Simulation summary

When Ba4SbPO [I4mm, #107] is calculated with r2SCAN+rVV10, the high-frequency edge of the phonon DOS is 376 1/cm and the maximum longitudinal phonon frequency at the Gamma point is 310 1/cm. We ran r2SCAN+U on Ni2HfGeO6 [R3, #146] and found that its high-frequency edge of the phonon DOS is 757 1/cm, its maximum longitudinal phonon frequency at the Gamma point is 757 1/cm, its ⟨ωph⟩ is 372 1/cm, its TD derived from the average phonon frequency is 713 K, its largest phonon band gap is 49 1/cm and its ZPVE is 69.1 meV per atom. When NaVSe2 [R-3m, #166] is calculated with r2SCAN (remark: may be too low, without LO-TO splitting), the high-frequency edge of the phonon DOS is 284 1/cm. We ran r2SCAN+rVV10 on RbGdSe2 [R-3m, #166] and found that its high-frequency edge of the phonon DOS is 197 1/cm, its maximum longitudinal phonon frequency at the Gamma point is 196 1/cm, its ⟨ωph⟩ is 111 1/cm, its TD derived from the average phonon frequency is 213 K, its largest phonon band gap is 0 1/cm and its ZPVE is 20.7 meV per atom. Experimentally, FeGe (P213) has a Debye temperature of 390 K (cubic B20, single crystal, calorimetric, low-temperature specific heat). We ran r2SCAN on B20 FeGe [P213] and found that its high-frequency edge of the phonon DOS is 287 1/cm, its ⟨ωph⟩ is 180 1/cm, its TD derived from the average phonon frequency is 346 K, its largest phonon band gap is 0 1/cm, its ZPVE is 33.5 meV per atom and its mass-specific isochoric heat capacity at 298 K is 0.363 J g⁻¹ K⁻¹. We ran r2SCAN on SmBi2O4I [P4/mmm] and found that its high-frequency edge of the phonon DOS is 548 1/cm, its ⟨ωph⟩ is 241 1/cm, its TD derived from the average phonon frequency is 461 K, its largest phonon band gap is 9 1/cm, its ZPVE is 44.7 meV per atom and its mass-specific isochoric heat capacity at 298 K is 0.228 J g⁻¹ K⁻¹. We ran r2SCAN on AgCuGa2Se4 [I-4, #82] and found that its high-frequency edge of the phonon DOS is 264 1/cm, its maximum longitudinal phonon frequency at the Gamma point is 264 1/cm, its ⟨ωph⟩ is 146 1/cm, its TD derived from the average phonon frequency is 280 K, its largest phonon band gap is 20 1/cm and its ZPVE is 27.1 meV per atom. When Sr2MgTeO6 [C2/m] is calculated with r2SCAN, the high-frequency edge of the phonon DOS is 782 1/cm and the maximum longitudinal phonon frequency at the Gamma point is 774 1/cm.